As measured, CaSe (Fm-3m) has a bulk modulus of 49 GPa (rock-salt). According to PET-MAD-S 1.6 (machine-learned potential), NaCl-type calcium selenide has a bulk modulus B of 51 GPa.

According to HSE06, the (110) face of CaGaPdSr (space group Amm2, No. 38) (10.7 Å film) has a WF of 3.0 eV.

According to r2SCAN+SOC, substitutional tantalum on the ytterbium site (TaYb) in Os₂Yb (space group P6₃/mmc, No. 194) (1 in 12) has a DOS within ~0.4 eV of EF of 2.955 states/eV per atom.

At the r2SCAN level, the neutral indium self-interstitial (Inᵢ) in Al₅InP₆ (space group C222, No. 21) (24-atom cell, from the pure elements) shows a ΔEf of 4.6 eV.

At the r2SCAN level, a neutral nitrogen vacancy (VN) in CCrHfN (space group Cm, No. 8) (32-atom cell, from the pure elements) shows a ΔEf of 2.8 eV.

According to PBEsol, substitutional ruthenium on the bismuth site (Ru_Bi) in tetragonal zircon bismuth orthovanadate (space group I4₁/amd, No. 141) (1 in 6) has a calculated max. energy gap near EF of 0.764 eV and a calculated ε(lowest unoccupied) − ε(highest occupied) of 0.764 eV.

At the r2SCAN+rVV10 level, substitutional phosphorus on the sulfur site (PS) (4-fold site) in LaNiS₃Sc (space group P2₁/m, No. 11) (1 in 12) shows an energy of substitution of 1.0 eV.

According to r2SCAN+rVV10, the (010) face of Nb₂O₈TiW (space group Cmmm, No. 65) (6.9 Å film) has a WF of 4.1 eV.

According to PBEsol, Br₂Cl₂MnNa₂ (space group Pmm2, No. 25) has a bulk modulus B of 18 GPa.

At the mBEEF level, the (100) surface of Ca2LaIr (space group Pnma) (3.8 Å film) shows a DOS within ~0.2 eV of EF of 0.631 states/eV per atom.

According to r2SCAN, the (110) face of Al₂NbRhRu₂ (space group P4mm, No. 99) (8.6 Å film) has a WF of 4.6 eV.

According to HISS+SOC, the (010) face of AgScSrTe₃ (space group P2₁/m, No. 11) (8.5 Å film) has a calculated minimum direct energy gap of 2.255 eV.

As measured, AlCo2Zr (Fm-3m) has a saturation moment per atom of 0.1975 μB. At the PBEsol level, Heusler AlCo₂Zr shows a total magnetic moment per atom of 0.2 μ_B/atom.

At the r2SCAN level, the (100) face of ordered In₀.₅Ga₀.₅P₀.₅Sb₀.₅ (space group Pmm2, No. 25) (18.9 Å film) shows a mean NN distance of 2.528 Å, a height difference between the highest and lowest nuclei in the film of 17.81 Å and a minimum interatomic distance of 2.346 Å.

At the GAM level, a (11-20)-oriented film of Al₄Co₂PtRu (about 8 Å thick ({110} on the underlying cubic axes), with Si for the outermost Al) shows a DOS within ~0.2 eV of EF of 0.560 states/eV per atom, a DOS spin polarization near EF of -9.73 % and a largest atomic spin magnetic moment of 0.893 Bohr magnetons.

At the HSE06 level, substitutional rhenium on the molybdenum site (ReMo) (site 2 of 2) in beta′-molybdic oxide (space group P2₁/c, No. 14) (1 in 8) (remark: doubtful: the cell isn't fully relaxed) shows an energy of substitution of 1.7 eV.

At the HSE06+D3 level, FeTaNbS6 (space group P1) shows a calculated VBM–CBM gap of 1.9 eV.

At the r2SCAN level, CrV₄ (space group R-3m, No. 166) shows a length of lattice vector a of 4.152 Å and a c of 12.87 Å.

According to r2SCAN, neutral oxygen at an interstitial site (Oᵢ) in BaGaPd (space group P6₃/mmc, No. 194) (24-atom cell, from the pure elements) has a ΔEf of -4.0 eV.

At the r2SCAN level, In substituting for Al in TiCu3Al2 (space group P63/mmc) (1 in 12) shows a length of lattice vector a of 4.124 Å, a c of 11.15 Å, an average nearest-neighbor distance at the 7-coordinate dopant site of 2.633 Å and a relative change in volume per atom of 1.463 %.

According to PBEsol, substitutional tantalum on the lutetium site (Ta_Lu) in zircon lutetium orthovanadate (1 in 6) (remark: doubtful: the moment doesn't fit the electron count, so bands are partly filled on this k-mesh) has a total magnetic moment per cell of 1.185 Bohr magnetons and a largest atomic spin magnetic moment of 0.262 Bohr magnetons.

At the r2SCAN level, a neutral Pd vacancy (next to 3 Au, 4 Pd and 5 Pt) in Pt3Pd4Au (space group C2/m) (32-atom cell) shows an average outward displacement of the defect's nearest neighbors of -0.051 Å and a max. displacement of host atoms of 0.086 Å.

At the LDA level, the (110) face of In₄Ti₅ (space group I4/mmm, No. 139) (14.3 Å film) (remark: doubtful: it includes the strain energy of another functional's geometry) shows a γ_surf of 1.9 J m-2.

At the r2SCAN level, Ga substituting for Cd (site 5 of 6) in Cd2SSe (space group Pmm2) (1 in 16) shows a length of lattice vector a of 4.248 Å, a b of 8.490 Å, a c of 11.96 Å, an average nearest-neighbor distance at the 4-coordinate dopant site of 2.456 Å and a relative change in volume per atom of -0.364 %.